{"compound": "Ti5Bi", "space_group": "P-62m", "method": "r2SCAN+rVV10", "formation energy per atom [eV per atom]": -0.03}
{"compound": "chalcopyrite MgGeP2", "method": "r2SCAN, quasi-harmonic to first order", "c-axis CTE at 300 K (r2SCAN) [ppm/°C]": 0.3}
{"compound": "SiS2", "space_group": "P21/c, monoclinic", "method": "DFT (r2SCAN)", "optical dielectric constant calculated with r2SCAN": 4.12}
{"compound": "CuGeON", "space_group": "Pmc21, orthorhombic", "method": "r2SCAN+rVV10", "formation energy per atom [eV per atom]": -0.66}
{"compound": "ZnTeO4", "space_group": "P2/c, monoclinic", "method": "r2SCAN+rVV10", "net spin moment [μ_B/atom]": 0.00}
{"compound": "zinc-blende GaN", "space_group": "F-43m", "method": "DFT (r2SCAN)", "volume per atom [Å³ per atom]": 11.4, "measured": "GaN (P63mc): volume 11.52 Å³/atom (diffraction)"}
{"compound": "thortveitite-type Ca2As2O7", "method": "r2SCAN+rVV10", "volume per atom [Å³ per atom]": 14.2}
{"compound": "Hf3Sc2N4", "space_group": "P-3m1, trigonal", "method": "DFT (r2SCAN)", "formation energy per atom [eV per atom]": -1.90}
{"compound": "La2Te", "space_group": "R-3m, rhombohedral", "method": "DFT (PBEsol)", "mass per unit volume [g/cm3]": 6.11, "E_hull (compound itself excluded from the hull) [meV/atom]": 253, "N(EF) [per eV per atom]": 0.90}
{"compound": "Al3Hf3N", "space_group": "Fd-3m, cubic", "method": "hybrid DFT (HSE06)", "theoretical Eg [eV]": 0.00}
{"compound": "Na8Si7O18", "space_group": "R-3m, rhombohedral", "method": "DFT (r2SCAN)", "shear modulus G [GPa]": 72, "elastic modulus [GPa]": 182}
{"compound": "UNi2Si2", "space_group": "I4/mmm", "system": "(102) surface", "method": "DFT (r2SCAN)", "γ_surf [J/m²]": 1.84}